{"formula": "trigonal FeCo5", "sg": "#164", "case": "(10-10)-oriented surface, 13.6 Å thick", "xc": "DFT (PBEsol)", "remark": "doubtful: the cells may differ in a second way, such as a distortion that only some of them made, so their differences needn't come from the stated change", "net magnetic moment μ [μ_B/atom]": 1.7}
{"formula": "tetragonal YFe4As2", "sg": "#136", "case": "(100)-oriented surface, 3.6 Å thick", "xc": "HISS", "net magnetic moment μ [μ_B/atom]": 1.7}
{"formula": "MnRhPtAl", "sg": "F-43m", "case": "(110) surface, 6.4 Å film", "xc": "WC", "net magnetic moment μ [μ_B/atom]": 1.1}
{"formula": "orthorhombic PrNiGe2", "sg": "#63", "xc": "optPBE-vdW", "net magnetic moment μ [μ_B/atom]": 0.5, "expt.": "saturation moment per atom 0.6375 μB (along b, 5 K, SQUID magnetometry at 5 T along the easy b axis)"}
{"formula": "monoclinic MoWVSe6", "sg": "#8", "xc": "rev-vdW-DF2", "net magnetic moment μ [μ_B/atom]": 0.1}
{"formula": "orthorhombic MnCo2", "sg": "#63", "case": "(001)-oriented surface, 9.7 Å thick", "xc": "DFT-LDA", "net magnetic moment μ [μ_B/atom]": 0.2}
{"formula": "trigonal Cs2NaMnH6", "sg": "#164", "case": "(11-20)-oriented surface, 6.2 Å thick", "xc": "r2SCAN meta-GGA", "net magnetic moment μ [μ_B/atom]": 0.2}
{"formula": "tetragonal TaCoAl2", "sg": "#123", "case": "(110)-oriented surface, 8.0 Å thick", "xc": "HSE06 hybrid DFT", "net magnetic moment μ [μ_B/atom]": 0.3}
{"formula": "tetragonal TmPd2Si2", "sg": "#139", "case": "(100)-oriented surface, 6.1 Å thick", "xc": "DFT (PBEsol)", "net magnetic moment μ [μ_B/atom]": 0.3}
{"formula": "tetragonal MnFePtNi3", "sg": "#99", "xc": "HSEsol", "net magnetic moment μ [μ_B/atom]": 1.6}
{"formula": "MgSnFeF6", "sg": "C2", "case": "(100) surface, 5.3 Å film", "xc": "AM05", "net magnetic moment μ [μ_B/atom]": 0.4}
{"formula": "hexagonal Ni3In", "case": "(0001)-oriented surface, 4.2 Å thick", "xc": "r2SCAN+SOC", "net magnetic moment μ [μ_B/atom]": 0.4}